Computed values

PbRuO₃ (space group Pm3̄m, No. 221) by revTPSS → net magnetization 0.4 μ_B/atom
Sn₃Si₇ (space group R3m, No. 160), +2% [112̄0] uniaxial strain by DFT-PBEsol → N(E) within ~0.2 eV of EF 0.062 states/eV per atom, strain energy 2.796 meV atom⁻¹, σ (uniaxial, tension positive) 1.912 GPa
silica (space group P6₂22, No. 180), +1.5% uniaxial deformation along [11̄00], cell otherwise fixed by DFT-r2SCAN (remark: doubtful) → reciprocal of the direction-averaged inverse hole effective mass 2.477 m0
La₂CoIn₅Ga₅ (space group I4̄m2, No. 119) by DFT-r2SCAN → N(E) within ~0.4 eV of EF 0.300 states/eV per atom
MoSnS2Te2 (space group P-6m2), at 3 GPa by DFT (LDA) → volume 21 A^3/atom
Cu15Al4 (space group P4/mmm), +4.5% biaxial strain in the (001) plane by DFT-r2SCAN → strain perpendicular to the (001) plane -7.661 %
PrCo₂C₂ (space group Fddd, No. 70) by DFT-PBE → volume 12 A^3/atom
Mo4GaSe8 (space group F-43m), +1.2% biaxial strain in the (110) plane by MACE-MPA-0 (machine-learned potential) → strain energy 2.473 meV atom⁻¹, average in-plane stress (tensile positive) 1.549 GPa
CaTi₂S₄ (space group C2/m, No. 12) by DFT (LDA) → computed bandgap energy 0.0 eV
TaSe2, sheet, +2% uniaxial strain in its plane, at right angles to a shortest lattice vector by DFT-PBEsol → N(E) within ~0.2 eV of EF 0.790 states/eV per atom, strain energy 3.502 meV atom⁻¹, σ2D (uniaxial, tensile positive) 1.767 N/m
wurtzite CuI (space group P63mc) by B3LYP → computed bandgap energy 2.7 eV [lab value: CuI (sphalerite, F-43m): band gap = 3.06 eV (298 K)]
B₂PN, 2D sheet by WC → frequency of the lowest Γ-point optical mode (negative values denote imaginary frequencies) 104.6 cm^-1
HfNbO₄ (space group P4̄m2, No. 115), -0.75% [100] uniaxial strain by BLYP → N(E) within ~0.2 eV of EF 0.687 states/eV per atom, strain energy 0.455 meV atom⁻¹, σ (uniaxial, tension positive) -1.682 GPa
Mg3CdZn2S6 (space group P3m1), on the lattice of Mg3CdZn2Se6 by MS2 → electron effective mass 0.20 m0
Ga₂Al₄N₃Sb₃ (space group P3m1, No. 156) by rVV10 → volume 19 A^3/atom
TiTa₂NbAl₈ (space group Imm2, No. 44) by DFT-PBEsol → E_form -0.3 eV atom⁻¹
IrAu (space group Pm3̄m, No. 221) by WC → N(E) within ~0.2 eV of EF 1.596 states/eV per atom, maximum spin magnetic moment on a single atom 0.000 Bohr magnetons
PbGe₅ (space group P2₁, No. 4) by LAK (remark: doubtful: it includes the strain energy of another functional's geometry) → E_form 0.3 eV atom⁻¹
MgCu₂ (space group Fd3̄m, No. 227), pressure: 15 GPa by RPBE → N(E) within ~0.2 eV of EF 0.403 states/eV per atom
Hf₃CN₂ (space group P6₃22, No. 182) by DFT-r2SCAN → cell parameter a 5.481 angstrom, c-axis lattice parameter 5.456 angstrom, D_calc 13.46 g/cm³, average nearest-neighbor distance 2.280 angstrom, minimum first-shell distance around C 2.279 angstrom, d_max from C to its first coordination shell 2.279 angstrom
Ni₃PdSi₄ (space group Pm, No. 6), -2.4% [010] uniaxial strain by GFN1-xTB (tight binding) (remark: doubtful: it relaxed to a cell whose proportions differ from the given one's by over 8%) → strain energy 1.822 meV atom⁻¹, σ (uniaxial, tension positive) -1.438 GPa
NaLaZr₂O₆ (space group Pmm2, No. 25) by SevenNet-0 (machine-learned potential) → volume 15 A^3/atom
Cd2SeTe (space group P-4m2) by DFT-PBE → E_form -0.5 eV atom⁻¹
In₂AlAs₃ (space group I4̄m2, No. 119), biaxial ε∥ = -1.2%, (110) plane by PET-OMat-S (machine-learned potential) (remark: without LO-TO splitting) → highest optical phonon frequency at Γ 334 cm^-1
MnFeTi4O8 (space group F-43m), +2% biaxial strain in the (001) plane, other dimensions held by DFT-PBEsol → average nearest-neighbor distance 2.011 angstrom, minimum first-shell distance around Ti 2.044 angstrom, d_max from Ti to its first coordination shell 2.064 angstrom
ScSn₃N₄ (space group Pm3̄m, No. 221) by DFT-r2SCAN → computed bandgap energy 0.0 eV
Si2CGe (space group Cm), -1.2% biaxial strain in the (010) plane by DFT-PBE → N(E) within ~0.2 eV of EF 0.118 states/eV per atom, strain energy 4.069 meV atom⁻¹, average in-plane stress (tensile positive) -3.400 GPa
vanadium monotelluride (space group Cmcm, No. 63) by DFT-r2SCAN → net magnetization 0.0 μ_B/atom
HfPtSe₁₀, 2D sheet, at the lattice parameters of HfZrSe₁₀ by DFT-PBE (remark: doubtful) → work function 5.0 eV
InGaScAlO₆ (space group Cm, No. 8), +1.5% [010] uniaxial strain by PET-OMat-S (machine-learned potential) → volume 12 A^3/atom
HfVO₄ (space group P4̄2₁m, No. 113), biaxial ε∥ = -1%, (001) plane by DFT-PBEsol → strain perpendicular to the (001) plane 0.702 %
nickel(II) oxide (space group Fm3̄m, No. 225) by DFT-r2SCAN (remark: doubtful) → volume 9 A^3/atom [lab value: volume = 9.12 Å³/atom (diffraction)]